First-principles data

With DFT-PBEsol, we obtain for HfZrMo2O8 (space group C222) a net magnetic moment μ of 0.29 Bohr magnetons per atom.

With r²SCAN+rVV10, we obtain for 1T-TiSe2 (remark: doubtful) an average Fermi velocity of 3.961 10⁵ m/s.

When V3Sn (P63/mmc) at ambient pressure is measured, a = 5.694, c = 4.555 Å (diffraction). Calculations on D019 V3Sn (under 8 GPa) with DFT (r2SCAN) yield a lattice parameter a of 5.525 Å, a c-axis lattice parameter of 4.445 Å, a volumetric mass density of 7.675 g/cc, a mean NN distance of 2.578 Å, a shortest Sn–X distance (X in the first shell) of 2.766 Å and a maximum distance from Sn to its first-shell neighbors of 2.821 Å.

With DFT-PBEsol, we obtain for sinoite (Si2N2O) (under biaxial strain of +1.2% in the (010) plane) a maximum distance from O to its first-shell neighbors of 1.639 Å and an out-of-plane strain ε⊥ for the (010) orientation of -0.579 %.

As measured, unstrained AuCu (P4/mmm) has a = 2.8, c = 3.67 Å (X-ray diffraction). Calculations on L10 AuCu (space group P4/mmm) (-1% biaxial strain in the (001) plane) with DFT-PBE (remark: doubtful: the k-mesh, or the interpolation on it, may be too coarse) yield a lattice parameter a of 2.871 Å, a c-axis lattice parameter of 3.625 Å, a maximum distance from Cu to its first-shell neighbors of 2.871 Å and an out-of-plane strain ε⊥ for the (001) orientation of 1.658 %.

With r²SCAN+rVV10, we obtain for SnHf2SiO8 (space group Cmm2) a volume per atom of 11.1 Å^3/atom.

With DFT-PBE, we obtain for Cu2CdGeSe4 (space group I-42m) an enthalpy of formation of -0.34 eV atom⁻¹.

Calculations on K2SeBr6 (space group Fm-3m) (uniaxial strain ε = +1% along [111]) with DFT (r2SCAN) (remark: doubtful) yield an effective mass of electrons of 0.36 m₀.